We ran r²SCAN on a (001) slab of Cu7 Ga3 La2 (P2/m) (remark: on the LaGa side of (001), C next to La, H to Ga and La) and found that its r2SCAN CH4* dissociation barrier is 1.05 eV, its r²SCAN barrier height Eb for dissociative chemisorption of gaseous CH4 is 0.883 eV and its CH4 dissociation TS energy (r2SCAN) is 0.88 eV.

When strontium orthostannate (Sr2SnO4) (Pbam) is calculated with HSE, the theoretical minimum direct energy gap is 4.21 eV and the theoretical band gap in the presence of spin-orbit coupling is 4.12 eV. As measured, Sr2SnO4 (Cmce) has an optical gap of 4.6 eV (roughly, at an unstated temperature, by optical absorption).

When a (012) slab of C20 F28 Mg1 N2 (P-1) is calculated with r²SCAN+rVV10, the surface energy per unit area is 0.12 J/m2.

When a (20-1) slab of B7 F56 Ga1 Sn16 (Cm) is calculated with r²SCAN+rVV10, the surface energy per unit area is 0.21 J/m2.

When a (11-20) slab of ferroelectric lithium tantalate is calculated with r²SCAN (remark: perhaps lowered by a distortion), the surface energy per unit area is 1.44 J/m2.

We ran r²SCAN on the (31-2) surface of Y4ZrN5 (C2/m) (remark: on (31−2), N next to Y, H to N and Y) and found that its r2SCAN NH3* dissociation barrier is 0.38 eV and its NH3 dissociation TS energy (r2SCAN) is -0.288 eV.

We ran r²SCAN on CrHf15O32 (Cm) and found that its crystallographic density Dx is 11.40 g cm⁻³, its decomposition energy (negative if stable) is 143 meV per atom and its cohesion energy is 7.51 eV/atom.

We ran r²SCAN on a (110) slab of N6 W1 Zr3 (Cmc2_1) and found that its surface energy per unit area is 0.96 J/m2.

We ran r²SCAN on paranatrolite (Na2Al2Si3O10·3H2O) and found that its theoretical minimum direct energy gap is 5.30 eV.

When As1 In1 Te1 (Pnma) is calculated with HSE, the theoretical energy band gap is 0.76 eV.

We ran r²SCAN on Ag2 Al1 B1 Se4 (I-4) and found that its acceptor ionisation energy in the hydrogen-like model is 143.0 meV, its hydrogenic acceptor radius is 5.4 Å, its hydrogenic donor binding energy is 25.6 meV, its hydrogenic donor radius is 29.9 Å and its effective static dielectric constant seen by a point charge is 9.4.

When Fe3 Ga3 Mn2 (Cm) is calculated with r²SCAN, the V/N is 13.1 Å3/atom.

We ran r²SCAN on Nb3 S5 (P1) and found that its formation energy per atom is -1.31 eV/atom.

We ran r²SCAN on Hf4BC3 (Pm-3m) and found that its V/N is 12.8 Å3/atom.

We ran r²SCAN on Ag13 Zn2 (P-1) and found that its crystallographic density Dx is 9.86 g cm⁻³, its decomposition energy (negative if stable) is 48 meV per atom, its cohesion energy is 2.65 eV/atom and its D(EF) is 0.28 per eV per atom.

When a (001) slab of Hg1 P1 Pd5 (P4/mmm) (slab: large) is calculated with learned potential, on a structure that it relaxed and DFT didn't, the adsorption energy of OH predicted by a machine-learned interatomic potential on its own optimized structure, with no DFT optimization is 0.58 eV.

We ran r²SCAN on Al1 Be4 Cu1 (F-43m) and found that its V/N is 9.5 Å3/atom.

We ran r²SCAN on a (010) slab of O7 Ra2 Ta2 (Cmcm) and found that its ionisation energy is 7.05 eV.

When Bi2 Ca1 S4 (R-3m) is calculated with a calculation of effective masses (r²SCAN on HSE06+D3's structure, without spin-orbit coupling), the hole effective mass in the lightest direction is 0.48 m₀, the hole effective mass in the heaviest direction is 1.90 m₀, the hole density-of-states effective mass is 0.65 m₀, the energy separation between the highest and second-highest valence bands at the VBM k-point is 1.38 eV, the smallest separation ΔE_min to the next band for near-edge hole states is 1.01 eV and the magnitude of the exchange splitting of the valence band edge is 0.00 eV.

We ran r²SCAN+rVV10 on O10 Si3 Sr1 Y2 (P-1) and found that its bulk modulus is 88 GPa.

We ran band alignment (HSE06, as a correction to r²SCAN+rVV10) on a (110) slab of cubic gallium arsenide (atoms: as cut, against: water) and found that its band-edge margin for hydrogen production at pH 7 with the HSE06 hybrid functional is 0.38 eV, its band-edge overpotential for oxygen evolution χ(O₂) at pH 7 (HSE06) is -0.16 eV and its HSE06 minimum band-edge margin for overall water splitting at neutral pH is -0.16 eV.

We ran r²SCAN on the (100) surface of Zr4Ir2N (Fd-3m) and found that its surface energy per unit area is 2.01 J/m2.

When Na3VO4 (Pmn21) is calculated with r²SCAN, the crystallographic density Dx is 2.60 g cm⁻³, the decomposition energy (negative if stable) is -82 meV per atom and the cohesion energy is 4.75 eV/atom. In the lab, Na3VO4 (cubic) shows a density of 2.722 g/cm³.

We ran r²SCAN on Cr3 V13 (Amm2) and found that its magnetic moment is 0.00 μ_B/atom.

We ran HSEsol on Sb16 Sc1 Si7 Zn8 (I-4) and found that its theoretical energy band gap is 0.00 eV.

We ran HSE on calcium cyanamide (CaCN2) (R-3m) and found that its magnetic moment is 0.00 μ_B/atom.

We ran RPBE on a (111) slab of Au1 La2 Zn3 (Fmmm) (remark: on (111), N next to La, H to La and Zn) and found that its dissociative adsorption barrier of gas-phase NH3 (RPBE) is 0.39 eV, its RPBE energy barrier for NH3 dissociation from the molecularly adsorbed state is 0.96 eV, its transition-state energy ETS for dissociative adsorption of NH3 with the RPBE functional is 0.393 eV and its RPBE energy of NH3 fragments coadsorbed on neighboring sites is -0.62 eV.

When the (100) surface of SrAuIn (Pnma) is calculated with r²SCAN, the WF is 2.53 eV.

When Ge8Te7Se (R3m) is calculated with r²SCAN+D4, the theoretical energy band gap is 0.47 eV.

When Sr2Rh3As3 (Immm) is calculated with r²SCAN, the crystallographic density Dx is 7.33 g cm⁻³, the decomposition energy (negative if stable) is 42 meV per atom, the cohesion energy is 4.45 eV/atom and the D(EF) is 0.42 per eV per atom.

When Cu2 In1 Lu2 (P4/mbm) is calculated with r²SCAN, the magnetic moment is 0.00 μ_B/atom.

When the (10-1) surface of Ga2SeS5 (P1) is calculated with r²SCAN+rVV10 (remark: may be polar), the surface energy per unit area is 0.41 J/m2.